{"compound": "CdZnSSe", "space_group": "P3m1", "experiment": "Cd0.5Zn0.5S0.5Se0.5 (wurtzite, P63mc): band gap 2.43 eV (film, 300 K, optical transmission)", "method": "HSE06@PBE", "calculated band-gap energy [eV]": 1.83}
{"compound": "SrCaCu2Sb2", "space_group": "P-3m1", "system": "-1% uniaxial strain along [0001]", "method": "PBE+D4", "calculated band-gap energy [eV]": 0.00}
{"compound": "zinc-blende BP", "space_group": "F-43m", "system": "under biaxial strain of +2.25% in the (001) plane, other dimensions fixed", "experiment": "unstrained BP (zinc blende, F-43m): band gap 2.0 eV", "method": "GGA-PBEsol", "calculated band-gap energy [eV]": 0.91}
{"compound": "Si6GeSn5", "space_group": "P3m1", "method": "HSE", "calculated band-gap energy [eV]": 0.00}